Crystal & Symmetry & System & Functional & Remark & Result & measured \\
\hline
anatase TiO$_2$ & - & - & PET-OMat-S+D3(BJ) (machine-learned potential) & - & volume 11.5 Å³ per atom & volume = 12.01 Å³/atom (diffraction) \\
Ti$_2$SiGe(010) surface & C2/m, no. 12 & 7.3 Å thick & DFT (r2SCAN) & - & mean distance to the nearest neighbour 2.628 Å; distance between the film's outermost nuclei 5.691 Å; shortest distance between two atoms 2.579 Å & - \\
Ir2ZnB2(101) surface & I4/mmm & film thickness 5.8 Å & vdW-DF & - & work function 4.10 eV & - \\
NaLiSbNbO6 & R3 & - & DFT (PBE) & doubtful: the cell and its end members may not have kept one structure & energy of mixing from Li2SbNbO6 and Na2SbNbO6 in the R3 structure 19.09 meV/atom & - \\
TiAu2 & I4/mmm & (001) surface, 12.7 Å film & DFT (r2SCAN) & - & density of states within about 0.2 eV of the Fermi level 0.790 states/eV per atom; spin polarisation near the Fermi level 22.34 %; largest spin moment on one atom 0.723 μB & - \\
RuCoSi$_2$ & P4/mmm, no. 123 & - & DFT (PBEsol) & - & bulk modulus 258 GPa & - \\
AlH3 & Pnnm & - & DFT (PBEsol) & - & formation energy -0.01 eV per atom & formation enthalpy = -7.1 kJ/mol (powder, DSC) \\
CoNiB(110) surface & Fmmm, no. 69 & 3.6 Å thick & DFT (PBE) & - & work function 4.59 eV & - \\
B2 TiOs & Pm-3m & (110) surface, 6.5 Å film & PET-OMAD-S (machine-learned potential) & - & surface energy 2.96 J/m² & - \\
Li$_4$AgCl$_3$Br$_2$ & Immm, no. 71 & - & DFT (r2SCAN) & - & calculated band gap 3.59 eV & - \\
IrPtNi2Si4 & Pm & Pd substituting for Ni (site 2 of 2), under -1% of biaxial strain in the (100) plane (on the ordered crystal's own axes), 12.5% Pd & DFT (PBE) & - & density of states within about 0.4 eV of the Fermi level 0.260 states/eV per atom & - \\
L12 Ni$_3$Fe(111) surface & - & 4.0 Å thick & DFT (PBEsol) & - & net magnetic moment 1.18 μB per atom & - \\